compound	space group	functional	remark	result	observed
hexagonal NaNbO2	P63/mmc, #194	DFT-r2SCAN	-	effective mass of electrons 1.41 m_0	-
NaSr2IO6	R-3	a symmetry test for piezoelectricity	-	max. harvester FoM e31,f²/ε 0.0 GPa; d_h 0.0 pC/N; largest shear piezoelectric strain constant 0.0 pC/N; highest piezoelectric coupling k² for thickness-shear vibration 0.0 %	-
trigonal MgBe3Ge2O8	P3, #143	DFT-r2SCAN	-	high-frequency dielectric constant ε_∞ 2.40	-
orthorhombic Cs2MnTe2	Ibam, #72	DFT-HSE06	-	calculated direct gap E_g^dir 3.35 eV	-
defect chalcopyrite cadmium gallium selenide	-	r2SCAN+rVV10	-	lowest Γ-point optical vibrational wavenumber 65 cm^-1; highest Γ-point phonon frequency including LO–TO splitting 274 cm^-1	-
rhombohedral Bi2HgTe4	R-3m, #166	optB88-vdW	-	average volume per atom 34 Å³/atom	-
rhombohedral RbTlSb2Te4	R-3m, #166	r2SCAN+rVV10	-	average volume per atom 35 Å³/atom	-
orthorhombic LiNbAs	Pnma, #62	DFT-r2SCAN	-	average volume per atom 15 Å³/atom	-
cubic potassium magnesium chloride	Pm-3m, #221	DFT-HSE06	-	calculated direct gap E_g^dir 6.21 eV; density 2.27 g/cm3; E_hull (compound itself excluded from the hull) 22 meV per atom	KMgCl3 (phase not stated): density 2.2 g/cm³
tetragonal tribarium silicate	I4/mcm, #140	r2SCAN+rVV10	-	magnetization M 0.0 Bohr magnetons per atom	-
rhombohedral YTh2S	R3m, #160	DFT-r2SCAN	-	formation enthalpy -1.0 eV per atom	-
Ta3RhH	P42/mmc	r2SCAN+rVV10	-	formation enthalpy -0.3 eV per atom	-
tetragonal LaCo2SiB	I4mm, #107	DFT-r2SCAN	-	E_hull (compound itself excluded from the hull) 59 meV per atom; total density of states (TDOS) at E_F 0.48 per eV per atom	-
trigonal AgScS2	P3m1, #156	r2SCAN+rVV10	-	calculated energy gap 1.8 eV	-
orthorhombic GaTeCl	Pnnm, #58	r2SCAN+D4	-	density 4.44 g/cm3; E_hull (compound itself excluded from the hull) -54 meV per atom	GaTeCl (phase not stated): density 4.17 g/cm³
MgAl2O4 spinel	Fd-3m	DFT-HSE06	without LO-TO splitting	highest-frequency Γ mode without LO–TO splitting 774 cm^-1	highest zone-centre phonon 768 cm⁻¹ (cubic spinel, single crystal, confocal Raman)